[PBE] MnP-type FeP, -1% biaxial strain in the (001) plane: atomic volume = 11 A^3/atom [experiment: unstrained FeP (Pnma): volume = 11.80 Å³/atom (diffraction)]
[PBE+D3(BJ)] ordered WS1.75Se0.25 in Cm (remark: doubtful): electron band mass = 0.49 m_e
[PET-MAD-S 1.6 (machine-learned potential)] ordered In0.5Al0.5Sb0.5As0.5 in Pmm2: lowest zone-centre optic mode frequency (negative when imaginary) = 58.31 cm⁻¹
[PET-OMat-S (machine-learned potential)] CoNi3 in Cmmm: ΔH_f = 0.0 eV per atom
[HSE06] GaB2N2P in P3m1: calculated energy gap = 1.6 eV
[LDA+SOC] Al4SbAs3 in P-43m: hole effective mass m_h* harmonically averaged over directions = 0.183 m_e, G_H = 37.64 GPa, aggregate Young's modulus Y (VRH) = 95.65 GPa, elastic stiffness constant C11 = 103.7 GPa, elastic stiffness constant C12 = 52.38 GPa
[CHGNet 0.3.0 (machine-learned potential)] TlCu2TaS4 in Ama2: atomic volume = 25 A^3/atom [experiment: volume = 23.07 Å³/atom (diffraction)]
[GW (G0W0@PBE)] LiAsO3 in R-3c: calculated energy gap = 4.5 eV
[PET-OMat-S+D3(BJ) (machine-learned potential)] BAl3As4 in Amm2, +3% biaxial strain in the (100) plane: atomic volume = 21 A^3/atom
[PBEsol+SOC] WMoS4 in P-6m2, -2.4% biaxial strain in the (0001) plane: hole effective mass m_h* harmonically averaged over directions = 0.794 m_e
[r2SCAN] CsCaIBr2 in P4/mmm: hole effective mass m_h* harmonically averaged over directions = 1.204 m_e
[HSE06@PBE] InS, sheet, +1.5% uniaxial strain along a shortest lattice vector: calculated minimum direct energy gap = 2.748 eV
[PBEsol+D3] CSiO4 in I41md: calculated minimum direct energy gap = 4.845 eV
[r2SCAN] ordered GaP0.4As0.4Sb0.2 in Imm2 (remark: without LO-TO splitting): maximum zone-center phonon frequency (no LO-TO splitting) = 353 cm⁻¹
[PBE+D3] SnSi5C6 in P3m1, -0.8% biaxial strain in the (0001) plane: atomic volume = 11 A^3/atom
[PBEsol] Cs4Au6S5 in P31m, +4.5% biaxial strain in the (0001) plane, other dimensions held: hole effective mass m_h* harmonically averaged over directions = 2.729 m_e, E_strained − E_unstrained = 9.622 meV per atom, average in-plane stress (tensile positive) = 0.968 GPa